Simulation summary

InAl3O6 (space group R32) (R3 order with 38% unlike pairs) was studied in GGA-PBE, where its volume equals 9.8 Å³/atom.
Sn3GeO8 (space group R-3) was studied in GGA-PBE, where its volume equals 10.9 Å³/atom.
Within GGA-PBE, CuSeS (space group Pca21) (under biaxial strain of +2% in the (001) plane) is found to have a volume of 18.5 Å³/atom.
Within WC, Co3PdSi4 (space group R3) (-1% biaxial strain in the (10-10) plane) is found to have a volume of 11.3 Å³/atom.
Sn6S5Se (space group P-3m1) was studied in MACE-MPA-0 (machine-learned potential), where its volume equals 25.6 Å³/atom.
AgAuO (space group P4/mmm) (at 2.5 GPa) was studied in r²SCAN, where its volume equals 15.7 Å³/atom.
Within GFN1-xTB (tight binding), PbSn2SiGe4 (space group Pm) is found to have a volume of 27.7 Å³/atom.
zirconium hafnium titanium oxide (ZrHfTi2O8) (space group P-1) (under biaxial strain of +2% in the (001) plane) was studied in GGA-PBE, where its volume equals 12.1 Å³/atom.
aluminum indium gallium oxide (Al2InGaO6) (space group R3) was studied in MACE-MPA-0 (machine-learned potential), where its volume equals 10.0 Å³/atom.
the Ag-Cu-Al compound AgCu2Al (space group R3m) (6 GPa) was studied in r²SCAN, where its volume equals 13.1 Å³/atom.
Within PW91, the Li-Mg compound Li2Mg (space group Cmcm) is found to have a volume of 20.5 Å³/atom.
Within PET-MAD-S 1.6 (machine-learned potential), SnSi4CGe4 (space group R3m) (2 GPa) is found to have a volume of 19.9 Å³/atom.
Measurements on unstrained SiC (8-layer polytype, P63mc) find a volume of 10.34 Å³/atom (diffraction). Within PET-MAD-S 1.6 (machine-learned potential), 8H-SiC (under biaxial strain of +1% in the (0001) plane) is found to have a volume of 10.5 Å³/atom.
Experiment gives WO3 (P21/c) a volume of 13.24 Å³/atom (diffraction). Within optB88-vdW, tungsten oxide (WO3) (space group Cmcm) is found to have a volume of 16.0 Å³/atom.
Within MACE-MPA-0 (machine-learned potential), lead zirconium titanium oxide (Pb2ZrTiO6) (space group P4/mmm) is found to have a volume of 13.7 Å³/atom.
Sr2Hf7O16 (space group R-3) (-1.5% biaxial strain in the (0001) plane) was studied in MACE-MPA-0 (machine-learned potential), where its volume equals 12.5 Å³/atom.
SnHf2SiO8 (space group I-4m2) was studied in GGA-PBEsol, where its volume equals 11.9 Å³/atom.
NaLuTi2O6 (space group Amm2) (at 2.5 GPa) was studied in WC, where its volume equals 11.2 Å³/atom.
In the lab, unstrained Ge2N2O (Cmc21) shows a volume of 13.68 Å³/atom (diffraction). Within WC, Ge2N2O (space group Cc) (+0.5% uniaxial strain along [010]) is found to have a volume of 13.4 Å³/atom.
Within PBE+D3(BJ), Ga2Al3As4Bi (space group R3m) is found to have a volume of 24.7 Å³/atom.
CoPtPd2Si4 (space group Pm) (+3% uniaxial strain along [010]) was studied in PET-OMat-S (machine-learned potential), where its volume equals 14.4 Å³/atom.
VRhGe (space group P21/m) was studied in GGA-PBE, where its volume equals 14.7 Å³/atom.
Experimentally, TiPdGe (P-62m) has a volume of 15.52 Å³/atom (293 K, diffraction). titanium palladium germanide (TiPdGe) (space group P-62m) was studied in GGA-PBEsol, where its volume equals 15.2 Å³/atom.
In experiments on MnPt (P4/mmm) at ambient pressure, the volume is 14.66 Å³/atom (diffraction). B2 MnPt (space group Pm-3m) (10 GPa) was studied in GGA-PBEsol, where its volume equals 13.8 Å³/atom.
Experiment gives TiO2 (P42/mnm) a volume of 10.39 Å³/atom (diffraction). titanium oxide (TiO2) (space group Fd-3m) was studied in GGA-PBE, where its volume equals 24.8 Å³/atom.
ruthenium nickel germanide (RuNiGe4) (space group R-3m) (under biaxial strain of +3% in the (11-20) plane) was studied in SevenNet-0 (machine-learned potential), where its volume equals 16.7 Å³/atom.
Within GGA-PBE, Hg2NBr (space group R3m) (at 2 GPa) is found to have a volume of 24.0 Å³/atom.
Within GGA-PBEsol, the Fe-Co compound Fe5Co3 (space group Im-3m) is found to have a volume of 11.0 Å³/atom.
Measurements on Ni3Ga4 (Ia-3d) find a volume of 13.27 Å³/atom (diffraction). Within PET-OMat-S (machine-learned potential), the Ni-Ga compound Ni3Ga4 (space group C2/m) is found to have a volume of 14.6 Å³/atom.
Experiment gives LiPb (R-3m) a volume of 22.21 Å³/atom (diffraction). Within LDA, the Li-Pb compound LiPb (space group P4/mmm) is found to have a volume of 20.8 Å³/atom.
chromium telluride (CrTe2) (space group Pa-3) (non-spin-polarized) was studied in GGA-PBEsol, where its volume equals 21.5 Å³/atom.
Within GGA-PBE, Pt2Al3 (space group P-3m1) is found to have a volume of 16.5 Å³/atom.